First-principles data

* ordered Cd<sub>0.5</sub>Hg<sub>0.5</sub>Br<sub>2</sub> (P-4m2), Ag atom occupying a Cd lattice site, +2% biaxial strain in the (001) plane, 1/4 doping: MACE-MPA-0+D3(BJ) (machine-learned potential) substitution energy 2.1 eV
* Na<sub>3</sub>S<sub>2</sub>O (P3): DFT (PBEsol) energy of formation -1.0 eV per atom
* ZnPb(110) (Pm-3m), thickness t = 15.5 Å: MACE-MPA-0 (machine-learned potential) surface energy 0.3 J/m²
* ordered Al<sub>0.25</sub>Ga<sub>0.75</sub>As (Pm-3m), Cd atom occupying an Al lattice site, 1 out of 4: DFT (PBEsol) substitution energy 0.6 eV
* Mo2S3Se (C2/m), sheet, 1 layer: PBE+D3(BJ) energy of formation -0.8 eV per atom
* M'-YTaO<sub>4</sub> (P2/c), As atom occupying an O lattice site (3-fold site), 1 out of 16: r2SCAN meta-GGA theoretical widest gap near the Fermi level 1.103 eV, theoretical gap between filled and empty levels 0.632 eV [lab value: YTaO4 (P2/c): optical gap 5.1 eV (at an unstated temperature, from absorption and luminescence, on a powder)]
* TiAu4 (I4/m), V substituting for Ti, 25% V: WC density of states within about 0.4 eV of the Fermi level 0.559 states/eV per atom, spin polarisation near the Fermi level 28.11 %, net spin moment of the cell 2.045 μB, largest spin moment on one atom 2.199 μB
* Ca3Cu2O4Cl2 (I4/mmm): DFT-LDA density of states within about 0.4 eV of the Fermi level 0.139 states/eV per atom
* cubic AlSb(110), thickness t = 8.8 Å: HSE06 hybrid DFT ionization potential 5.3 eV [lab value: ionisation energy 5.22 eV ((110) face)]
* ordered Al<sub>0.625</sub>In<sub>0.375</sub>N (Cm): DFT-LDA (remark: doubtful: it includes the strain energy of another functional's geometry) energy of formation -1.1 eV per atom
* NiAs-type CrSb(11-20) (P6<sub>3</sub>/mmc), thickness t = 8.0 Å: r2SCAN meta-GGA work function 4.8 eV
* PdNiGe<sub>2</sub>(100) (Pmn2<sub>1</sub>), thickness t = 3.5 Å: r2SCAN meta-GGA mean distance to the nearest neighbour 2.443 Å, distance between the film's outermost nuclei 2.649 Å, shortest distance between two atoms 2.443 Å